Task: estimate the DFT (r2SCAN) result for a (010)-oriented Ga5PAs2Sb2 surface (Cm, No. 8) (8.2 Å thick film).
Answer: surface energy 0.63 J/m2

Q: What does r2SCAN+SOC give for the (010) surface of Sc3TaNb2C6 (C2/m) (4.8 Å film) (remark: doubtful: it includes the strain energy of another functional's geometry)?
A: The surface energy is 3.37 J/m2.

Q: What does hybrid DFT (HSE06) give for Sb substituting for Ge in Ni5SnGe (P4/mmm) (1 in 4)?
A: The substitution energy is 0.51 eV.

Q: What does r2SCAN+D3(BJ) give for the barium calcium silver arsenide BaCaAg2As2 (P-3m1, No. 164) (remark: doubtful: it includes the strain energy of another functional's geometry)?
A: The formation energy is -0.90 eV/atom.

Q: What does DFT (PBEsol) give for a film, in (110) orientation, of Hf-Ta-Mn compound HfTa2Mn3 (around 9 angstroms thick, outermost manganese swapped out for iron)?
A: The magnetic moment is 0.16 μB/atom.

Q: What does optPBE-vdW give for a neutral Rh vacancy (site 1 of 2) in Rh4PtAl5 (P4/mmm) (40-atom cell)?
A: The density of states within about 0.4 eV of the Fermi level is 0.332 states/eV per atom.

Task: estimate the PET-OMAD-S (machine-learned potential) result for Cu8SiGe (P4/m).
Answer: bulk modulus 137 GPa

Q: What does hybrid DFT (HSE06) give for a Se_{Te}^0 center (next to 3 Cd and 1 Mg) in Cd4MgSe2Te3 (Cm, No. 8) (30 atoms/cell)?
A: The mean outward shift of the defect site's first shell of neighbours is -0.142 Å and the largest shift of a host atom is 0.186 Å.

Task: estimate the DFT (PBEsol) result for the rhodium zinc boride Rh2ZnB (Cmcm, No. 63).
Answer: elastic Debye temperature 438.4 K

Q: What does DFT (PBEsol) give for In4PAs3 (Pmn21)?
A: The formation energy is -0.19 eV/atom.

Task: estimate the PET-OMAD-S (machine-learned potential) result for the Y-Sc-Cu compound YScCu (P4/nmm, No. 129).
Answer: volume 21.9 Å³/atom

Q: What does PET-OMat-S (machine-learned potential) give for a Re_{Si} center in rutile-type silicon dioxide (1 of 16 replaced)?
A: The substitution energy is 6.01 eV.

Task: estimate the hybrid DFT (HSE06) result for the (110) surface of FeCo3Ga2 (P4/mmm) (8.0 Å film).
Answer: magnetic moment 1.29 μB/atom

Q: What does DFT (r2SCAN) give for a Fe_{Ni} center (4-fold site) in calcium cobalt nickel arsenide Ca2CoNi3As4 (C222, No. 21) (1 of 9 replaced)?
A: The lattice constant a is 5.814 Å, the lattice constant b is 5.793 Å, the lattice constant c is 9.747 Å, the mean distance from the doped site to its 4 nearest neighbours is 2.499 Å and the change in volume per atom is 1.304 %.

Q: What does PBEsol+U give for a vanadium substitutional on Se in CaSeO4 (calcium selenate) (Cmce, No. 64) (1 of 4 replaced)?
A: The net spin moment of the cell is 1 μB and the largest spin moment on one atom is 0.234 μB.

Task: estimate the DFT (r2SCAN) result for the strontium chromium nickel phosphide SrCrNiP2 (F222, No. 22).
Answer: lattice constant a 5.394 Å, lattice constant b 5.395 Å, lattice constant c 11.86 Å, density 5.009 g/cm³, mean distance to the nearest neighbour 2.442 Å and mean distance from Sr to its 22 nearest neighbours 3.528 Å

Q: What does TASK give for the (11-20) surface of thallium chromium vanadium iodide TlCrVI6 (P312, No. 149) (7.1 Å thick film)?
A: The magnetic moment is 0.67 μB/atom.

Q: What does DFT (PBEsol) give for CaCoPdGe2 (I-4m2) (remark: without LO-TO splitting)?
A: The highest zone-center phonon is 262 cm-1.

Task: estimate the SevenNet-0 (machine-learned potential) result for the (001) surface of strontium iridium gallium germanide SrIr4Ga2Ge4 (I-42m, No. 121) (4.5 Å thick film).
Answer: surface energy 0.88 J/m2

Q: What does SevenNet-l3i5 (machine-learned potential) give for a V_{O}^0 center (site 2 of 5) in UBaSi2O8 (Cmcm, No. 63) (24-atom simulation cell, with respect to the elemental phases)?
A: The formation energy is 3.74 eV.

When bulk AgAlS2 (I-42d) is measured, the band gap is 3.13 eV (single crystal, room-temperature gap).
Q: What does HISS give for the (010) surface of AgAlS2 (silver aluminum disulfide) (Pna21, No. 33) (7.9 Å thick film)?
A: The theoretical smallest direct gap is 3.802 eV.

Task: estimate the DFT (PBEsol) result for the rhodium nickel boride Rh3NiB2 (C2/m, No. 12) (remark: without LO-TO splitting).
Answer: highest zone-center phonon 630 cm-1

Task: estimate the hybrid DFT (HSE06) result for a (100)-oriented GaIn4As2Sb3 surface (I-4m2, No. 119) (4.4 Å thick film).
Answer: theoretical smallest direct gap 1.034 eV

Task: estimate the MACE-MPA-0 (machine-learned potential) result for a Bi_{S} center (site 3 of 3) in Zn5S3Te2 (R3m, No. 160) (1 of 12 replaced).
Answer: substitution energy 2.38 eV

Task: estimate the DFT (r2SCAN) result for a film, in (100) orientation, of Nb-Ir-Cu compound NbIr2Cu (film thickness ca. 8 Å, Miller indices {110} in the underlying tetragonal lattice, Ag substitution at the outermost Cu positions).
Answer: density of states within about 0.2 eV of the Fermi level 0.735 states/eV per atom

Task: estimate the DFT (r2SCAN) result for the (001) surface of Pd-Ni compound PdNi (C2/m, No. 12) (13.0 Å thick film).
Answer: work function 4.69 eV

Q: What does DFT-LDA give for the (100) surface of tin mercury sulfide Sn2HgS3 (I4/mmm, No. 139) (8.1 Å thick film) (remark: doubtful: it includes the strain energy of another functional's geometry)?
A: The surface energy is 0.37 J/m2.

Task: estimate the DFT (PBEsol) result for a (100)-oriented ZnHg2STe2 surface (I-4m2, No. 119) (8.7 Å thick film).
Answer: ionization potential 5.03 eV

Task: estimate the DFT (PBEsol) result for the (0001) surface of alpha-Ga2O3 (R-3c) (9.0 Å film).
Answer: surface energy 1.11 J/m2

Q: What does PET-OMat-S (machine-learned potential) give for Mn3CuFe2Ge6 (C2/m)?
A: The shear modulus (Hill average) is 75.05 GPa, the Young's modulus (Hill average) is 188.1 GPa, the highest zone-centre vibration of the computed cell is 324.1 cm⁻¹, the energy of mixing from Mn2FeGe3 and Cu2FeGe3 in the Cmmm structure is 1.399 meV/atom, the Poisson's ratio (Hill average) is 0.253 and the longitudinal speed of sound in a polycrystal is 5.621 km/s.

Experiment gives YSi2 (phase not stated) a work function of 3.26 eV.
Task: estimate the rev-vdW-DF2 result for the (110) surface of ThSi2-type YSi2 (I41/amd) (13.8 Å film).
Answer: work function 4.12 eV

Q: What does DFT (PBEsol) give for HfMg2GeO6 (R3, No. 146)?
A: The energy of mixing from MgGeO3 and MgHfO3 in the R-3 structure is 30.92 meV/atom.